First-principles data

1. BeSiO3 (space group Ibam): hybrid DFT (HSE06) computed band gap 7.55 eV
2. cesium gold silicide (Cs2AuSi) (space group I-42m): DFT (r2SCAN) computed band gap 0.99 eV
3. calcium magnesium nitride (CaMg2N2) (space group P-3m1): hybrid DFT (HSE06) computed band gap 3.28 eV; vs expt.: band gap = 3.2 eV (trigonal P-3m1, powder, 300 K, diffuse reflectance)
4. Ba2Mg2Zn2B3As4N3 (space group P-1): hybrid DFT (HSE06) computed band gap 0.97 eV